γ-Ni<sub>2</sub>SiO<sub>4</sub> by PBEsol (remark: doubtful) → calculated maximum bandgap in the neighbourhood of the Fermi energy 0.797 eV, calculated HOMO-LUMO gap 0.797 eV
chalcostibite CuSbS2 (space group Pnma), (100) surface, 15.0 Å film by HSE06 → E<sub>vac</sub> − E<sub>CBM</sub> 4.69 eV; vs lab value: CuSbS2 (Pnma): electron affinity = 3.43 eV (XPS)
NbSi<sub>2</sub> (niobium silicide), (0001) slab, approximately 9 Å thick, with Ti on the outermost Nb sites by PBEsol → mean NN distance 2.562 angstrom, thickness d from the bottommost to the topmost atom 6.587 angstrom, distance from a substituent to the closest unsubstituted atom of the slab 2.560 angstrom
orthorhombic Nb<sub>3</sub>N<sub>5</sub> (niobium nitride) (space group Cmcm), (001) surface plane, 10.3 Å slab by PBE → E<sub>vac</sub> − E<sub>CBM</sub> 3.81 eV
Fe3PtNi2 (space group C2/m), (100) surface, 3.8 Å film by PBEsol → net spin moment 1.71 μB per atom
orthorhombic intermetallic TaMo (space group Cmmm) by PBE → a-axis length 3.239 angstrom, unit cell dimension b 4.661 angstrom, length of lattice vector c 4.482 angstrom, crystallographic density D<sub>x</sub> 13.59 g cm⁻³, mean NN distance 2.765 angstrom, closest atom–atom distance 2.765 angstrom
tetragonal MgTe<sub>3</sub> (magnesium telluride) (space group P-42<sub>1</sub>m), (100) surface plane, 7.8 Å slab by PBEsol (remark: doubtful: the cells may differ in a second way, such as a distortion that only some of them made, so their differences needn't come from the stated change) → mean NN distance 2.865 angstrom, film thickness (nucleus to nucleus) 6.137 angstrom, closest atom–atom distance 2.849 angstrom
cubic LaAlO<sub>3</sub> (space group Pm-3m) by PBEsol → calculated band gap 3.43 eV; vs lab value: LaAlO3 (perovskite): band gap = 5.6 eV (d-state bandgap)
wurtzite BP, (11-20) surface plane, 14.4 Å slab by PET-OMat-S (machine-learned potential) → surface energy σ 1.69 J m⁻²
Ga2SeS (space group P-3m1), sheet, 2 layers by vdW-DF2 → ionisation energy 5.84 eV
cubic GaP, (110) surface plane, 3.8 Å slab by HSE06@PBE → E<sub>vac</sub> − E<sub>CBM</sub> 3.47 eV; vs lab value: electron affinity = 3.74 eV ((110) face, photoemission ionisation energy less the band gap)
orthorhombic SnSiO<sub>4</sub> (space group Cmmm) by r²SCAN → average volume per atom 9.9 Å^3/atom
triclinic H<sub>2</sub>Zn<sub>4</sub>AsPO<sub>10</sub> (space group P1) by MACE-MPA-0 (machine-learned potential) → polycrystalline shear modulus in the Voigt-Reuss-Hill approximation 27.39 GPa, E<sub>Hill</sub> 70.52 GPa, maximum zone-centre vibrational frequency of the computational cell 3494 cm⁻¹, E<sub>mix</sub> (ref. HZn<sub>2</sub>PO<sub>5</sub> and HZn<sub>2</sub>AsO<sub>5</sub>, both P-1) 0.923 meV per atom, Poisson's ratio (Voigt–Reuss–Hill average) 0.287, v<sub>L</sub> (polycrystal) 4.719 km/s
antifluorite Li<sub>2</sub>O, (110) surface plane, 4.9 Å slab by PBE+D3(BJ) → E<sub>vac</sub> − E<sub>CBM</sub> 1.49 eV
Hf2TaNbWC5 (space group Cm) by PBEsol → average DOS within approximately ±0.4 eV of the Fermi level 0.312 states/eV per atom, E<sub>mix</sub> (ref. Hf<sub>2</sub>TaNb<sub>2</sub>C<sub>5</sub> and Hf<sub>2</sub>TaW<sub>2</sub>C<sub>5</sub>, both C2/m) -4.222 meV per atom
CaBiS<sub>2</sub>F, Br dopant on a S site (4-fold site) in a sheet, 25% Br doping by PBE (remark: doubtful) → work function 5.75 eV
hexagonal intermetallic LiHg<sub>3</sub> (space group P6<sub>3</sub>/mmc), Cu dopant on a Li site, (0001)-oriented, in-plane biaxial strain of +1.2%, 1 of 6 sites doped by PBEsol → average DOS within approximately ±0.4 eV of the Fermi level 0.275 states/eV per atom
orthorhombic Cs<sub>3</sub>BrI<sub>2</sub> (space group Cmmm), (100) surface plane, 6.3 Å slab by PBEsol → mean NN distance 3.712 angstrom, film thickness (nucleus to nucleus) 3.405 angstrom, closest atom–atom distance 3.620 angstrom
tetragonal Cu<sub>2</sub>GaAlS<sub>4</sub> (copper gallium aluminum sulfide) (space group I-4), neutral antisite Cu on the Ga sublattice, supercell size: 32 atoms by PBE+D4 (remark: doubtful: the moment doesn't fit the electron count, so bands are partly filled on this k-mesh) → net spin magnetization integrated over the cell 0.592 μ_B, highest spin moment of any atom 0.056 μ_B
monoclinic Li<sub>3</sub>PSeS<sub>3</sub> (space group Cm), Cl dopant on a Se site, 1/8 substitution by PET-OMat-S+D3(BJ) (machine-learned potential) → substitution energy -0.87 eV
monoclinic GeSi<sub>2</sub>N<sub>4</sub> (space group P2<sub>1</sub>/m), (010) surface plane, 5.9 Å slab by PBEsol → ionisation energy 6.24 eV
rhombohedral LiNbO<sub>3</sub> (space group R3c), (11-20) surface plane, 7.7 Å slab by HSE06@PBE → ionisation energy 8.34 eV
rhombohedral Hg<sub>2</sub>PBr (space group R3m), 2D sheet, 1L nanosheet by PBE+D3(BJ) → calculated band gap 0.00 eV
RhCo (space group P-6m2), (11-20) surface, 8.0 Å film by PBE → average DOS within approximately ±0.2 eV of the Fermi level 1.383 states/eV per atom, spin polarization ratio near the Fermi energy -29.93 %, highest spin moment of any atom 2.070 μ_B
trigonal ZrWS<sub>3</sub>Se (space group P3m1), neutral vacant W site, supercell size: 24 atoms by TPSS → average DOS within approximately ±0.4 eV of the Fermi level 0.536 states/eV per atom
rhombohedral intermetallic Ag<sub>4</sub>AuCuSn<sub>6</sub> (space group R-3) by PET-OMAD-S (machine-learned potential) (remark: doubtful: the cell and its end members may not have kept one structure) → E<sub>mix</sub> (ref. Au<sub>5</sub>CuSn<sub>6</sub> and Ag<sub>5</sub>CuSn<sub>6</sub>, both R-3) 1.334 meV per atom
LuSc2N3 (space group Immm), (010) surface, 4.6 Å film by LAK (remark: doubtful: it includes the strain energy of another functional's geometry) → surface energy σ 1.23 J m⁻²
α-Si3N4 (space group P31c), Al substituting for Si (site 2 of 2), 1 in 12 by PBEsol (remark: doubtful) → net spin magnetization integrated over the cell 0.466 μ_B, highest spin moment of any atom 0.059 μ_B
Mn2SiGe (space group P21), (100) surface, 4.6 Å film by PBEsol → mean NN distance 2.380 angstrom, film thickness (nucleus to nucleus) 3.248 angstrom, closest atom–atom distance 2.330 angstrom
tetragonal TaSi<sub>2</sub> (tantalum silicide) (space group I4/mmm), (001) surface plane, 12.3 Å slab by PBE → Fermi-level density of states 0.333 states/eV per atom
rhombohedral SnSc<sub>2</sub>Te<sub>4</sub> (tin scandium telluride) (space group R-3m), neutral antisite Sc on the Sn sublattice, supercell size: 28 atoms by rev-vdW-DF2 → mean outward relaxation of the nearest neighbours around the defect -0.135 angstrom, maximum change in position of a host atom 0.137 angstrom
SbAsO5 (space group C2/c) by HSE06@PBE → calculated band gap 3.50 eV